Simulation summary

Crystal	Symmetry	Functional	Result	experiment
Ag2Te2Se3	P-1	r²SCAN+rVV10	free-carrier plasma frequency 3.27 eV; Fermi velocity vF (rms) 5.48 ×10⁵ m/s; resistivity–mean free path product (ρλ) 26.9 ×10⁻¹⁶ Ω m²; plasma frequency along the direction where it is lowest 1.68 eV; maximum plasma energy ħω_p 4.23 eV; best-axis ρλ 17.3 ×10⁻¹⁶ Ω m²	-
Ti₂GeH	No. 140	DFT-r2SCAN	free-carrier plasma frequency 3.28 eV; Fermi velocity vF (rms) 3.40 ×10⁵ m/s; resistivity–mean free path product (ρλ) 16.0 ×10⁻¹⁶ Ω m²; plasma frequency along the direction where it is lowest 1.90 eV; maximum plasma energy ħω_p 5.00 eV; best-axis ρλ 7.18 ×10⁻¹⁶ Ω m²	-
Y₂ZrNiCu₂Al₃	No. 38	DFT-r2SCAN	free-carrier plasma frequency 3.28 eV; Fermi velocity vF (rms) 3.23 ×10⁵ m/s; resistivity–mean free path product (ρλ) 15.5 ×10⁻¹⁶ Ω m²; plasma frequency along the direction where it is lowest 2.77 eV; maximum plasma energy ħω_p 3.99 eV; best-axis ρλ 9.96 ×10⁻¹⁶ Ω m²	-
CrFe₂AlC	No. 123	DFT-r2SCAN	free-carrier plasma frequency 2.73 eV; Fermi velocity vF (rms) 2.57 ×10⁵ m/s; resistivity–mean free path product (ρλ) 18.0 ×10⁻¹⁶ Ω m²; plasma frequency along the direction where it is lowest 2.64 eV; maximum plasma energy ħω_p 2.89 eV; best-axis ρλ 14.5 ×10⁻¹⁶ Ω m²	-
Sr₃IrGa₃	No. 12	DFT-r2SCAN	free-carrier plasma frequency 2.61 eV; Fermi velocity vF (rms) 2.97 ×10⁵ m/s; resistivity–mean free path product (ρλ) 24.6 ×10⁻¹⁶ Ω m²; plasma frequency along the direction where it is lowest 1.27 eV; maximum plasma energy ħω_p 3.68 eV; best-axis ρλ 13.1 ×10⁻¹⁶ Ω m²	-
BaMgSn₂	No. 62	DFT-r2SCAN	free-carrier plasma frequency 1.50 eV; Fermi velocity vF (rms) 4.18 ×10⁵ m/s; resistivity–mean free path product (ρλ) 99.8 ×10⁻¹⁶ Ω m²; plasma frequency along the direction where it is lowest 0.82 eV; maximum plasma energy ħω_p 2.04 eV; best-axis ρλ 60.6 ×10⁻¹⁶ Ω m²	-
SrIr12B6	R-3m	DFT-r2SCAN	free-carrier plasma frequency 2.86 eV; Fermi velocity vF (rms) 2.48 ×10⁵ m/s; resistivity–mean free path product (ρλ) 16.5 ×10⁻¹⁶ Ω m²; plasma frequency along the direction where it is lowest 2.73 eV; maximum plasma energy ħω_p 3.11 eV; best-axis ρλ 16.4 ×10⁻¹⁶ Ω m²	-
Ca4AgZn3	Pmm2	DFT-r2SCAN	free-carrier plasma frequency 4.48 eV; Fermi velocity vF (rms) 5.56 ×10⁵ m/s; resistivity–mean free path product (ρλ) 14.5 ×10⁻¹⁶ Ω m²; plasma frequency along the direction where it is lowest 3.49 eV; maximum plasma energy ħω_p 5.40 eV; best-axis ρλ 10.3 ×10⁻¹⁶ Ω m²	-
Rh₂FeSi	No. 63	DFT-r2SCAN	free-carrier plasma frequency 4.42 eV; Fermi velocity vF (rms) 4.71 ×10⁵ m/s; resistivity–mean free path product (ρλ) 14.2 ×10⁻¹⁶ Ω m²; plasma frequency along the direction where it is lowest 3.35 eV; maximum plasma energy ħω_p 5.34 eV; best-axis ρλ 7.98 ×10⁻¹⁶ Ω m²	-
PuBr2	P-3m1	r²SCAN+rVV10	free-carrier plasma frequency 0.59 eV; Fermi velocity vF (rms) 1.09 ×10⁵ m/s; resistivity–mean free path product (ρλ) 253 ×10⁻¹⁶ Ω m²; plasma frequency along the direction where it is lowest 0.40 eV; maximum plasma energy ħω_p 0.66 eV; best-axis ρλ 193 ×10⁻¹⁶ Ω m²	-
Pd₂Si	No. 62	DFT-r2SCAN	free-carrier plasma frequency 4.24 eV; Fermi velocity vF (rms) 7.33 ×10⁵ m/s; resistivity–mean free path product (ρλ) 21.0 ×10⁻¹⁶ Ω m²; plasma frequency along the direction where it is lowest 3.67 eV; maximum plasma energy ħω_p 4.53 eV; best-axis ρλ 17.2 ×10⁻¹⁶ Ω m²	Pd2Si (P-62m): plasma energy = 2.8 eV (Drude fit to optical constants)
Ba₂ZnGa	No. 11	DFT-r2SCAN	free-carrier plasma frequency 2.47 eV; Fermi velocity vF (rms) 3.35 ×10⁵ m/s; resistivity–mean free path product (ρλ) 28.9 ×10⁻¹⁶ Ω m²; plasma frequency along the direction where it is lowest 1.64 eV; maximum plasma energy ħω_p 3.46 eV; best-axis ρλ 15.7 ×10⁻¹⁶ Ω m²	-
La3AgGa3Ge2	P-62m	DFT-r2SCAN	free-carrier plasma frequency 2.75 eV; Fermi velocity vF (rms) 3.74 ×10⁵ m/s; resistivity–mean free path product (ρλ) 26.4 ×10⁻¹⁶ Ω m²; plasma frequency along the direction where it is lowest 2.53 eV; maximum plasma energy ħω_p 2.86 eV; best-axis ρλ 25.0 ×10⁻¹⁶ Ω m²	-
Tl3Mn2ZrSe6	C2/m	r²SCAN+rVV10	free-carrier plasma frequency 1.80 eV; Fermi velocity vF (rms) 3.20 ×10⁵ m/s; resistivity–mean free path product (ρλ) 53.9 ×10⁻¹⁶ Ω m²; plasma frequency along the direction where it is lowest 1.41 eV; maximum plasma energy ħω_p 2.21 eV; best-axis ρλ 40.0 ×10⁻¹⁶ Ω m²	-
MgPdAgGa	No. 216	DFT-r2SCAN	free-carrier plasma frequency 8.26 eV; Fermi velocity vF (rms) 12.0 ×10⁵ m/s; resistivity–mean free path product (ρλ) 8.68 ×10⁻¹⁶ Ω m²	-
Cu5Ge	C2/m	DFT-r2SCAN	free-carrier plasma frequency 7.54 eV; Fermi velocity vF (rms) 9.55 ×10⁵ m/s; resistivity–mean free path product (ρλ) 8.51 ×10⁻¹⁶ Ω m²; plasma frequency along the direction where it is lowest 6.92 eV; maximum plasma energy ħω_p 7.96 eV; best-axis ρλ 7.97 ×10⁻¹⁶ Ω m²	-